KLuF4(11-20) slab (space group R-3m), 3.9 Å film; optB88-vdW (remark: doubtful: it includes the strain energy of another functional's geometry); surface energy γ: 0.41 J m-2
ordered KBr0.5I0.5(110) slab (space group P4/mmm), 8.9 Å film; WC; surface energy γ: 0.17 J m-2
ZnInAlO4(11-20) slab (space group R3m), 8.2 Å film; WC; IP: 6.03 eV
CaMg2Sb2 (space group P-3m1), (10-11) surface, 10.6 Å film; rSCAN; IP: 5.18 eV
Ge2SbAlTe5 (space group P3m1), Sn substituting for Al, 1 in 4; PBEsol; calculated HOMO-LUMO gap: 0.000 eV
cubic Laves phase SrPd2 (space group Fd-3m); AM05 (remark: doubtful: it includes the strain energy of another functional's geometry); heat of formation: -0.57 eV atom⁻¹
SnAl2O4 (space group Ama2); SevenNet-0+D3(BJ) (machine-learned potential); heat of formation: -2.56 eV atom⁻¹
ordered Ge0.375Si0.625 (space group P3m1), Al_Ge defect (site 3 of 3), 1 in 12; SevenNet-0 (machine-learned potential); energy of substitution: 0.31 eV
MgZnO2 (space group Pmn21), (100) surface, 8.2 Å film; rigid-ion Morse (force field); surface energy γ: 1.27 J m-2
CoPd, (100) film, about 8 Å thick ({110} on the underlying cubic axes), with Ni for the outermost Pd; PBEsol; total magnetic moment per atom: 1.18 μ_B/atom
K2PtC2, (11-20) slab, about 10 Å thick (on the ordered crystal's own axes); PBEsol; IP: 2.34 eV
B20 MnSi(001) slab (space group P213), 4.5 Å film; BLYP; near-Fermi-level density of states (DOS, window half-width ≈ 0.2 eV): 0.641 states/eV per atom; spin polarization near E_F: -25.48 %; largest local magnetic moment (spin contribution): 2.880 Bohr magnetons
β-Si3N4 (space group P63/m), (0001) surface, 5.8 Å film; HSE06@PBE; IP: 7.07 eV
ordered AlP0.25As0.75 (space group Cm), Al_P (q = 0) defect (site 2 of 2), 32-atom cell, from the pure elements; MACE-MPA-0 (machine-learned potential); ΔE_f: 2.84 eV
InAl2AsSb2(11-20) slab (space group P3m1), 8.7 Å film; r2SCAN; calculated minimum direct energy gap: 1.442 eV
LuGa3 (space group Pm-3m); r2SCAN; lattice parameter a: 4.170 Å; mass per unit volume: 8.796 g/cm³; average distance from each atom to its closest neighbor: 2.949 Å; minimum interatomic distance: 2.949 Å; vs observed: a = 4.169 Å (diffraction)
ordered Ga0.25Al0.75N (space group P-43m), Pb_Al defect, 1 in 12; LDA (remark: doubtful: it includes the strain energy of another functional's geometry); energy of substitution: 6.82 eV
HfZrTi2W8 (space group P3m1); PBE; K_0: 215 GPa
α-PbO (space group P4/nmm), sheet, 2 layers; vdW-DF-C09; IP: 4.16 eV
PbSnI4 (space group P2/m), 2D sheet, 2 layers; PET-OMat-S+D3(BJ) (machine-learned potential); cleavage energy E_cl: 0.19 J m-2
HfTiGeSi3(100) slab (space group C2), 6.4 Å film; LDA; surface energy γ: 1.98 J m-2
ordered W0.5Mo0.5Al5 (space group P312), Zn_Al defect (site 3 of 5), 1 in 30; PET-OMat-S (machine-learned potential); energy of substitution: 0.44 eV
NiIn2(101) slab (space group I4/mcm), 10.5 Å film; PBE; surface energy γ: 0.67 J m-2
GeSb2S2Te2, neutral S-on-Te antisite (next to 3 Sb) in a sheet, 28-atom cell; PBE; thickness d from the bottommost to the topmost atom: 10.35 Å; mean outward relaxation of the nearest neighbours around the defect: -0.041 Å; largest displacement of a host atom: 0.128 Å
ordered Si0.125Ge0.875 (space group Pmm2), Ge_i (q = 0) defect, 32-atom cell, Si-rich; rVV10 (remark: doubtful: it includes the strain energy of another functional's geometry); ΔE_f: 3.74 eV
SnMoS4 (space group Cm), 2D sheet, 2 layers; optB86b-vdW; electron work function: 6.05 eV
hexagonal Na3Sb (space group P63/mmc); r2SCAN; calculated largest spacing between adjacent energy levels near the Fermi level: 0.987 eV; calculated HOMO-LUMO gap: 0.987 eV; vs observed: band gap 1.1 eV (α)
BiSbTe2 (space group P3m1), Se_Sb defect (site 1 of 3), 1 in 9; PET-OMAD-S+D3(BJ) (machine-learned potential); energy of substitution: -0.33 eV
Hf3ZrSeS7, 2D sheet; PBE; IP: 6.19 eV
Zr3Ru2WSi3 (space group Amm2); PBEsol (remark: doubtful: it includes the strain energy of another functional's geometry); alloy formation enthalpy from the P-62m parent compounds ZrRuSi and ZrWSi: -35.88 meV/atom
GeSi3O8 (space group Cmmm), neutral O vacancy (site 3 of 3), 24-atom cell; PBE0; calculated largest spacing between adjacent energy levels near the Fermi level: 5.530 eV; calculated HOMO-LUMO gap: 5.530 eV
white tin (Sn), (100) slab, 14.6 Å film; optB86b-vdW; near-Fermi-level density of states (DOS, window half-width ≈ 0.2 eV): 0.576 states/eV per atom